DFT results

When cerium yttrium rhodium phosphide (CeY₃Rh₄P₄) (space group C2) (-1% biaxial strain parallel to (001)) is calculated with GGA-PBEsol, the V/N is 18.0 Å3/atom.

We ran HSE on GaInPAs (space group Pmm2) and found that its V/N is 24.1 Å3/atom.

We ran SevenNet-l3i5+D3(BJ) (machine-learned potential) on ordered Ga₀.₆₂₅Al₀.₃₇₅Te₀.₃₇₅Se₀.₆₂₅ (space group P3m1) and found that its V/N is 27.2 Å3/atom.

We ran TM on intermetallic TaPt₆Sn (space group P4/mmm) and found that its V/N is 15.8 Å3/atom.

When PtPd8 (space group I4/mmm) is calculated with r²SCAN, the V/N is 15.0 Å3/atom.

When MoP (molybdenum phosphide) (space group P6̄m2) (-1% biaxial strain parallel to (112̄0)) is calculated with PBEsol+SOC, the V/N is 14.0 Å3/atom. Experimentally, unstrained MoP (P-6m2) has a volume of 14.35 Å³/atom (diffraction).

We ran BEEF-vdW on C₁₀H₁₆N₂Se₂ (space group P1̄) (at 1 gigapascals) and found that its V/N is 10.4 Å3/atom.

When L12 Au₃Cu (-1% biaxial strain parallel to (111)) is calculated with EAM (force field), the V/N is 15.2 Å3/atom. In the lab, unstrained Au3Cu (Pm-3m) shows a volume of 15.58 Å³/atom (diffraction).

When vanadium tin telluride (V₂Sn₃Te₁₀) (space group C2/m) is calculated with rVV10, the V/N is 30.7 Å3/atom.

We ran r²SCAN on Ba₄PTe₂Br (space group I4/mmm) and found that its V/N is 41.2 Å3/atom.

When intermetallic Au₈Zn₂Sn (space group C2/m) is calculated with HSE, the V/N is 17.5 Å3/atom.

When C10H6Te2 (space group P-1) (-3.6% biaxial strain in the (001) plane) is calculated with rVV10, the V/N is 11.8 Å3/atom. Measurements on unstrained C10H6Te2 (P-1) find a volume of 13.11 Å³/atom (298 K, diffraction).

When Al₅B₂P₂As₅ (space group R3m) (+2% biaxial strain parallel to (0001)) is calculated with MACE-MPA-0 (machine-learned potential), the V/N is 20.5 Å3/atom.

When Zr2PtNiGe2 (space group R3m) is calculated with MACE-MPA-0 (machine-learned potential), the V/N is 18.5 Å3/atom.

We ran PET-OMat-S (machine-learned potential) on Sr4Ru2CoNiSi4 (space group P1) and found that its V/N is 23.6 Å3/atom.

When cubic perovskite BaMoO₃ (space group Pm3̄m) is calculated with rMS-RPBEl, the V/N is 13.4 Å3/atom.

We ran GGA-PBEsol on intermetallic Zr₄Li (space group C2/m) and found that its V/N is 20.7 Å3/atom.

We ran vdW-DF on Sr₂AuO₂I (space group R3̄m) and found that its V/N is 26.6 Å3/atom.

When Sn4SSeTe2 (space group C2/m) is calculated with PET-OMat-S (machine-learned potential), the V/N is 29.5 Å3/atom.

When lanthanum nickel tin oxide (La₂NiSnO₆) (space group P4/mmm) is calculated with GGA-PBEsol (remark: doubtful), the V/N is 12.4 Å3/atom.

When intermetallic LaPdZn (space group Pnma) is calculated with HSE, the V/N is 21.9 Å3/atom.

We ran HSE on ordered AgAlSTe₀.₅Se₀.₅ (space group P1) (ordered P1 structure with 67% unlike-atom pairs) and found that its V/N is 24.4 Å3/atom.

When B₆PBi₃Sb₂ (space group P3m1) is calculated with vdW-DF2, the V/N is 19.9 Å3/atom.

When marcasite iron disulfide (-1.2% uniaxial strain parallel to [010]) is calculated with GGA-PBEsol, the V/N is 12.9 Å3/atom. Experiment gives unstrained FeS2 (Pnnm) a volume of 13.61 Å³/atom (diffraction).

We ran r²SCAN on MgZn7O8 (space group Cm) (+0.8% biaxial strain in the (100) plane) and found that its V/N is 11.9 Å3/atom.

We ran r²SCAN on MgAlInSnO₆ (space group R3) and found that its V/N is 10.9 Å3/atom.

We ran r²SCAN+D3(BJ) on C₆H₁₄As₄O₄Te₂ (space group P1̄) and found that its V/N is 14.8 Å3/atom.

When rubidium palladium platinum oxide (Rb₂PdPtO₄) (space group P1) is calculated with GGA-PBEsol (remark: doubtful: it relaxed to a cell whose proportions differ from the given one's by over 8%), the V/N is 21.4 Å3/atom.

When intermetallic Nb₂CoAl₃ (space group Cmmm) is calculated with r²SCAN (remark: doubtful), the V/N is 15.3 Å3/atom.

When Ca2Co3Cd (space group R-3m) is calculated with DFT-LDA, the V/N is 16.0 Å3/atom.

When intermetallic WNi₄Al (space group F4̄3m) is calculated with HSE (remark: doubtful), the V/N is 11.9 Å3/atom.

We ran GGA-PBEsol on WSn2 (space group Fddd) and found that its V/N is 20.5 Å3/atom.